Computed values

DFT-r2SCAN predicts that monoclinic Ba6Pd2S (space group P21/c) has a formation energy of -0.7 eV/atom.
DFT-r2SCAN predicts that orthorhombic Sc3VC4 (space group Immm) has a formation energy of -0.6 eV/atom.
r2SCAN+rVV10 gives triclinic C5H14Cl4N3Sb (space group P-1) a formation energy of -0.4 eV/atom.
DFT-r2SCAN predicts that TlPu2S6 (space group Immm) has a formation energy of -1.4 eV/atom.
DFT-r2SCAN gives trigonal Hf2Rh3Sn (space group P-3m1) a formation energy of -0.9 eV/atom.
DFT-r2SCAN predicts that FrIF4 (space group I4/mcm) has a formation energy of -2.0 eV/atom.
DFT-r2SCAN predicts that cubic LaRh4In (space group F-43m) has a formation energy of -0.4 eV/atom.
DFT-r2SCAN gives tetragonal Cu4ZrSe4 (space group I-42m) a formation energy of -0.6 eV/atom.
r2SCAN+rVV10 predicts that cubic Ag6Cu6Sb4TeSe12 (space group I-43m) has a formation energy of -0.1 eV/atom.
r2SCAN+U predicts that monoclinic Li3Fe2(AsO4)3 (space group P21/c) has a formation energy of -1.8 eV/atom.
r2SCAN+U predicts that Tl3UBr6 (space group P21/c) has a formation energy of -1.3 eV/atom.
r2SCAN+rVV10 gives monoclinic HgI3 (space group C2) a formation energy of -0.2 eV/atom.
DFT-r2SCAN predicts that Ca5V3O13 (space group P63/m) has a formation energy of -3.0 eV/atom.
DFT-r2SCAN gives monoclinic Mg3AgGa (space group C2/m) a formation energy of -0.1 eV/atom.
DFT-r2SCAN predicts that cubic Ta8CN7 (space group Fm-3m) has a formation energy of -0.9 eV/atom.
DFT-r2SCAN predicts that hexagonal CaAu6Zn2 (space group P6/mmm) has a formation energy of -0.3 eV/atom.
r2SCAN+rVV10 predicts that orthorhombic BaSrMgTe3 (space group Pnma) has a formation energy of -1.7 eV/atom.
DFT-r2SCAN gives tetragonal SrAg2Ga2 (space group I4/mmm) a formation energy of -0.3 eV/atom.
r2SCAN+U gives trigonal BaMnPuO6 (space group P-31c) a formation energy of -2.5 eV/atom.
r2SCAN+rVV10 gives tetragonal AgMn2SnSe4 (space group I-42m) a formation energy of -0.5 eV/atom.
DFT-r2SCAN gives LaZn2 (space group P-62m) a formation energy of -0.3 eV/atom. In the lab, LaZn2 (Imma) shows a formation enthalpy of -101 kJ/mol (give or take 0.061, at 298 K, by solution calorimetry in tin).
DFT-r2SCAN gives rhombohedral CsAsP2O8 (space group R-3) a formation energy of -2.1 eV/atom.
DFT-r2SCAN predicts that RbThReN4 (space group P21/m) has a formation energy of -0.9 eV/atom.
r2SCAN+U gives orthorhombic CsPuF4 (space group Pnma) a formation energy of -3.8 eV/atom.